## MgZnO2 (space group P3m1)
DFT (PBE) results
theoretical smallest direct gap: 1.494 eV
observed: MgZnO2 (alloy, P63mc): band gap 4.5 eV (film)